Calculated properties

Crystal & Symmetry & System & Functional & Result & measured \\
\hline
Cu$_{6}$MnMo & No. 187 & constrained to the MoMnCo$_{6}$ lattice & r²SCAN & net magnetic moment μ 0.52 Bohr magnetons per atom & - \\
ilmenite nickel titanium trioxide & - & +2% strain along the [0001] axis, no transverse cell relaxation & r²SCAN & maximum local spin moment 1.652 μB; E$_{strain}$ 3.163 meV atom⁻¹; uniaxial tensile stress (negative in compression) 5.573 GPa & unstrained NiTiO3 (trigonal, R-3): ordered moment 2.2 μB (for Ni, 4.2 K) \\
niobium(IV) sulfide & No. 187 & pressure: 2 GPa & r2SCAN+D3(BJ) & a 3.306 angstrom; length of lattice vector c 6.315 angstrom; ρ 4.361 g cm⁻³; average nearest-neighbor distance 2.460 angstrom; shortest S–neighbor distance in the first coordination shell 2.460 angstrom; longest S bond length in the first coordination shell 2.460 angstrom & NbS2 (P-6m2): a = 3.29 Å (film, 1 layer, 30 K, LEED); NbS2 (rhombohedral, R3m) at ambient pressure: density 4.4 g/cm³ (298 K) \\
SSeZn$_{2}$ & No. 8 & +1% strain along the [100] axis, no transverse cell relaxation & r²SCAN & average nearest-neighbor distance 2.374 angstrom; shortest S–neighbor distance in the first coordination shell 2.337 angstrom; longest S bond length in the first coordination shell 2.375 angstrom & - \\
Al$_{2}$Co$_{2}$FePtTi$_{2}$ & No. 115 & - & MS-B86bl & net magnetic moment μ 0.25 Bohr magnetons per atom & - \\
Cu3NbO4 & I-42m & - & HSE & enthalpy of formation -1.32 eV/atom & - \\
Ag$_{3}$Cu$_{4}$Sn$_{3}$ & No. 156 & - & r²SCAN & power reflection coefficient at 589 nm 82.43 %; 589 nm refractive index 1.155; imaginary refractive index (589 nm) 4.652; 193 nm refractive index 0.793; imaginary refractive index (193 nm) 1.707 & - \\
InTe$_{4}$Ti$_{2}$ & No. 10 & constrained to the Zr$_{2}$InTe$_{4}$ lattice & HSE & density of states N(E) averaged over approximately E$_{F}$ ± 0.2 eV 0.595 states/eV per atom; G$_{Hill}$ 13.36 GPa; modulus of elasticity (Hill average) 32.21 GPa; isotropic Poisson ratio (VRH) 0.206; longitudinal wave velocity of the polycrystalline aggregate 2.673 km s⁻¹; polycrystalline shear wave velocity 1.627 km s⁻¹ & - \\